Simulation summary

[DD-RSH-CAM] elemental sulfur (C2/c): computed smallest direct gap = 3.545 eV
[DFT-HSE06] PbO (F-43m): computed smallest direct gap = 1.233 eV [experiment: PbO (P4/nmm): smallest direct gap = 2.84 eV (300 K, optical absorption)]
[DFT-r2SCAN] Sr3AsClBr2 (P4/mmm), biaxially strained by +1% in the (001) plane: computed smallest direct gap = 1.900 eV
[DFT-HSE06] Cs4Ag2PAs (Amm2), biaxially strained by -1.6% in the (100) plane: computed smallest direct gap = 1.643 eV, energy relative to the unstrained cell = 2.196 meV/atom, mean in-plane stress, positive in tension = -0.546 GPa